| compound | symmetry | case | theory | result | experimental value |
|---|---|---|---|---|---|
| Hf6CN5 | C2/m, #12 | uniaxial [100] strain of +1.6% | DFT-r2SCAN | density of states within about 0.4 eV of the Fermi level 0.247 states/eV per atom; energy relative to the unstrained cell 4.440 meV/atom; uniaxial stress, positive in tension 7.699 GPa | - |
| LiIn | P4/mmm, #123 | - | revPBE | volume 21 Å³/atom | LiIn (Fd-3m): volume 19.53 Å³/atom (diffraction) |
| ScGa2AlO6 | R3 | -1.2% uniaxial strain along [0001] | DFT-PBE | mean electron mass 0.38 m_e | - |
| α-Bi2SeO5 | - | -3% (100) biaxial strain | DFT-HSE06 | calculated smallest direct gap 3.990 eV | - |
| MnCoNi | I4mm, #107 | - | DFT (LDA) | net moment 0.0 μB/atom | - |
| Nb3MoRu5Co3 | Pmm2, #25 | - | DFT-PBE | lattice constant a 3.754 Å; lattice constant b 3.838 Å; lattice constant c 11.74 Å; density 10.38 g/cm³; mean distance to the nearest neighbour 2.643 Å; shortest distance from Nb to its first shell of neighbours 2.573 Å | - |
| cubic K2TeCl6 | - | - | DFT-PBE | volume 31 Å³/atom | volume 28.96 Å³/atom (diffraction) |
| Hf3SnO8 | P-4m2, #115 | - | DFT (LDA) | density 10.09 g/cm³; mean distance to the nearest neighbour 2.036 Å; lattice constant a 3.532 Å; lattice constant c 10.32 Å; mean distance from the Sn site to its 8 nearest neighbours 2.210 Å | - |
| ordered Sc0.8Al0.2N | I4/mmm, #139 | - | DFT-PBE | energy of formation -1.7 eV/atom | - |
| α-CaF2 | - | - | GW (G0W0@PBE) | calculated band gap 10.3 eV | band gap 12.2 eV |
| ordered Cd0.5Zn0.5S | R3m, #160 | - | HSE06@PBE | calculated band gap 2.2 eV | - |
| Mn2FeB2O6 | Pnnm, #58 | - | PBE+U | volume 11 Å³/atom | - |